Simulation summary

## AgFe5NiPt3 (Pmm2)
PET-OMat-S (machine-learned potential) results
average volume per atom: 13 Å³/atom

## La2NiPdZn (Cm)
optB88-vdW results
average volume per atom: 22 Å³/atom

## MgPb2Se3 (P-3m1)
r²SCAN results
average volume per atom: 26 Å³/atom

## wurtzite carborundum
GFN1-xTB (tight binding) results
average volume per atom: 11 Å³/atom
measured: volume 10.34 Å³/atom (diffraction)

## FLi2NaTe (P4/mmm)
PBEsol results
average volume per atom: 17 Å³/atom

## Hf3Ni2Zn (P4/mmm)
PBEsol results
average volume per atom: 16 Å³/atom

## BaHSb (P1)
PBEsol results
average volume per atom: 28 Å³/atom

## Au2Cs3P2Rb (Pm)
r²SCAN results
average volume per atom: 34 Å³/atom

## FeRu2Ni2Cu (C2)
PET-OMat-S (machine-learned potential) results
remark: not the ground state
average volume per atom: 12 Å³/atom

## IrNi2Ge2Si (P4mm)
MACE-MPA-0 (machine-learned potential) results
average volume per atom: 14 Å³/atom

## Nb3VIr4 (I4/mmm)
r²SCAN results
average volume per atom: 15 Å³/atom

## C40 vanadium digermanide (P6422)
PET-OMat-S (machine-learned potential) results
average volume per atom: 15 Å³/atom